NiCu2Al3 [P4/mmm] by PET-OMat-S (machine-learned potential) -> elastic tensor component C44 87.26 GPa, Poisson's ratio (Voigt–Reuss–Hill average) 0.358
IrRhAl2 [P4/mmm] by PET-OMat-S (machine-learned potential) -> elastic tensor component C44 115.8 GPa, Poisson's ratio (Voigt–Reuss–Hill average) 0.299, longitudinal wave speed cL in a polycrystal 5.633 km s⁻¹, transverse sound velocity vt of the polycrystalline aggregate 3.018 km s⁻¹, θD from the mean sound velocity 420.4 K
La₂PbSnO₆ [R-3] by SevenNet-0 (machine-learned potential) -> elastic tensor component C44 28.83 GPa, Poisson's ratio (Voigt–Reuss–Hill average) 0.309, longitudinal wave speed cL in a polycrystal 4.274 km s⁻¹, transverse sound velocity vt of the polycrystalline aggregate 2.248 km s⁻¹, θD from the mean sound velocity 293.7 K
GeSn₃ [P-4m2] by PBE -> elastic tensor component C44 28.11 GPa
ZrTaC2 [P4/mmm] by PET-OMat-S (machine-learned potential) -> elastic tensor component C44 167.2 GPa, Poisson's ratio (Voigt–Reuss–Hill average) 0.216, longitudinal wave speed cL in a polycrystal 7.099 km s⁻¹, transverse sound velocity vt of the polycrystalline aggregate 4.274 km s⁻¹, θD from the mean sound velocity 614.2 K
NaCl-type SnSb by AM05 -> elastic tensor component C44 16.93 GPa, Poisson's ratio (Voigt–Reuss–Hill average) 0.287, longitudinal wave speed cL in a polycrystal 3.767 km s⁻¹, transverse sound velocity vt of the polycrystalline aggregate 2.059 km s⁻¹, θD from the mean sound velocity 223.5 K [observed: SnSb (rhombohedral, incommensurately modulated superlattice, R-3m): Debye temperature = 208 K (calorimetric, specific heat)]
AlCl3 [R-3c] by PET-OMat-S+D3(BJ) (machine-learned potential) -> elastic tensor component C44 42.56 GPa
In4GaAs5 [I-4m2] by PBE -> elastic tensor component C44 35.08 GPa, Poisson's ratio (Voigt–Reuss–Hill average) 0.272, Vickers hardness (empirical model) 4.076 GPa, longitudinal wave speed cL in a polycrystal 4.039 km s⁻¹, transverse sound velocity vt of the polycrystalline aggregate 2.260 km s⁻¹, θD from the mean sound velocity 245.5 K
ZnSiN₂ [R-3m] by PET-OMat-S (machine-learned potential) -> elastic tensor component C44 24.08 GPa, Poisson's ratio (Voigt–Reuss–Hill average) 0.342, longitudinal wave speed cL in a polycrystal 7.525 km s⁻¹, transverse sound velocity vt of the polycrystalline aggregate 3.688 km s⁻¹, θD from the mean sound velocity 597.5 K
Co₂PBr [R3m] by SevenNet-l3i5 (machine-learned potential) -> elastic tensor component C44 22.82 GPa, Poisson's ratio (Voigt–Reuss–Hill average) 0.380, longitudinal wave speed cL in a polycrystal 4.460 km s⁻¹, transverse sound velocity vt of the polycrystalline aggregate 1.965 km s⁻¹, θD from the mean sound velocity 261.1 K
Sn₂SiN₄ [Fd-3m] by r²SCAN -> elastic tensor component C44 183.5 GPa, Poisson's ratio (Voigt–Reuss–Hill average) 0.218, Vickers hardness (empirical model) 24.06 GPa, longitudinal wave speed cL in a polycrystal 8.123 km s⁻¹, transverse sound velocity vt of the polycrystalline aggregate 4.876 km s⁻¹, θD from the mean sound velocity 713.9 K
zincblende NiN by PBEsol -> elastic tensor component C44 49.40 GPa, free-carrier plasma energy averaged over all directions 8.161 eV, direction-averaged ρλ 4.096 10⁻¹⁶ Ω m², Poisson's ratio (Voigt–Reuss–Hill average) 0.440, longitudinal wave speed cL in a polycrystal 6.684 km s⁻¹, transverse sound velocity vt of the polycrystalline aggregate 2.188 km s⁻¹
MnFe₂Pt₉ [P4/mmm] by PET-OMat-S (machine-learned potential) -> elastic tensor component C44 103.0 GPa
dhcp Al [P6₃/mmc] by SevenNet-0 (machine-learned potential) -> elastic tensor component C44 21.96 GPa, Poisson's ratio (Voigt–Reuss–Hill average) 0.369, longitudinal wave speed cL in a polycrystal 6.335 km s⁻¹, transverse sound velocity vt of the polycrystalline aggregate 2.885 km s⁻¹, θD from the mean sound velocity 380.6 K [observed: Al (Fm-3m): longitudinal speed of sound = 6.26 km/s (polycrystal, 293 K), Debye temperature = 394 K (moderate-temperature value); Al (face-centered cubic, Fm-3m): Poisson's ratio = 0.34; Al (fcc, Fm-3m): transverse speed of sound = 3100 m/s (293 K)]
PbTi₂SnO₆ [Fm-3m] by PBEsol -> elastic tensor component C44 95.18 GPa
HfVCN [R3m] by MACE-MPA-0 (machine-learned potential) -> elastic tensor component C44 127.5 GPa, Poisson's ratio (Voigt–Reuss–Hill average) 0.270, longitudinal wave speed cL in a polycrystal 6.479 km s⁻¹, transverse sound velocity vt of the polycrystalline aggregate 3.637 km s⁻¹, θD from the mean sound velocity 549.5 K